{"compound": "ZnTe", "space_group": "F-43m", "system": "+3% shear strain between [110] and [001]", "experiment": "unstrained ZnTe (F-43m): band gap = 2.39 eV (2 K)", "method": "RS-DDH", "calculated band gap [eV]": 2.02}
{"compound": "cubic CdPt4Ba", "space_group": "F-43m, cubic", "system": "lattice fixed to that of BaPt4In", "method": "HSE06 hybrid DFT", "calculated band gap [eV]": 0.00}
{"compound": "tetragonal NiPdGe", "space_group": "P4/nmm, tetragonal", "method": "r2SCAN-L", "calculated band gap [eV]": 0.00}
{"compound": "Co2RhNi3Mg6", "space_group": "Immm", "system": "+2% biaxial strain in the (001) plane", "method": "HSE06 hybrid DFT", "calculated band gap [eV]": 0.00}
{"compound": "MoAlB4", "space_group": "P6/mmm", "system": "-1.6% uniaxial strain along [1-100]", "method": "DFT (PBEsol)", "calculated band gap [eV]": 0.00}
{"compound": "rhombohedral PtPdBr6", "space_group": "R-3, rhombohedral", "method": "HSEsol", "remark": "doubtful: a missing or small moment may come from starting with too little spin, or none", "calculated band gap [eV]": 0.00}
{"compound": "BeAu2", "space_group": "I4/mmm", "method": "DFT (PBEsol)", "calculated band gap [eV]": 0.00}
{"compound": "Sn5Si3", "space_group": "Cm", "method": "HSE06 hybrid DFT", "calculated band gap [eV]": 0.41}